Computed values

DFT-r2SCAN predicts that GaZrY (space group P6₃/mmc) has a B0 of 78 GPa. DFT-r2SCAN gives α-Pa (spin polarization neglected) an average volume per atom of 24.5 A^3/atom. Measurements on Pa (I4/mmm) find a volume of 24.94 Å³/atom (diffraction). RPBE gives the (112̄0) facet of FeReSi (space group P3m1) a RPBE adsorption energy of O of -0.52 eV, a RPBE adsorption energy of C of 1.82 eV and a carbon adsorption energy minus oxygen adsorption energy calculated with the RPBE functional of 2.339 eV. DFT-r2SCAN gives the neutral nitrogen vacancy in Zr₄ScN₅ (space group I4/m) (N-rich growth conditions) a formation energy E_f of 3.76 eV.